When LiNb3O8 (P21/c) is measured, the volume is 11.40 Å³/atom (diffraction). monoclinic lithium triniobate (P2_1/c) was studied in HSE06+D3, where its volume equals 11 Å³ per atom.
In the lab, KMgF3 (Pm-3m) shows a volume of 12.70 Å³/atom (diffraction). Within PBEsol, at 300 K with vibrations, on the crystal relaxed again in that, perovskite potassium magnesium fluoride (Pm-3m) is found to have a volume of 13 Å³ per atom.